Simulation summary

Cr3Ir7 (C2/m)
functional: PBEsol
magnetization M: 0.33 μB/atom

V2SnS5Te (No. 156), +0.5% biaxial strain in the (0001) plane
functional: vdW-DF2
magnetization M: 0.22 μB/atom

CrTiHf2N4 (No. 25), -0.8% biaxial strain in the (100) plane
functional: HSE06
magnetization M: 0.36 μB/atom

Ni2In-type NiMnSi, at 3 GPa
functional: HSE06
magnetization M: 1.33 μB/atom
experiment: NiMnSi (Pnma) at ambient pressure: net moment = 0.873 μB/atom

Ag3Mn3VS8 (R-3m), +0.75% biaxial strain in the (0001) plane
functional: HISS
magnetization M: 0.87 μB/atom

Co2Ni (C2/m)
functional: optPBE-vdW
magnetization M: 1.29 μB/atom

ZrCrSb (Pnma)
functional: LDA
magnetization M: 0.00 μB/atom

V3CaO8 (No. 11)
functional: HSE06
magnetization M: 0.08 μB/atom

AlCoU (No. 189), +2.25% biaxial strain in the (0001) plane
functional: rMS-RPBEl
magnetization M: 0.38 μB/atom

Fe2SrSe6 (No. 162), at 0.5 GPa
functional: PBEsol
remark: doubtful: the cell's symmetry or starting geometry may have kept it from a lower structure
magnetization M: 0.18 μB/atom

NiCoFe2Pt (No. 99)
functional: HSE06
magnetization M: 1.88 μB/atom

MnLaNP (No. 129), spins ferromagnetic
functional: optB88-vdW
magnetization M: 0.34 μB/atom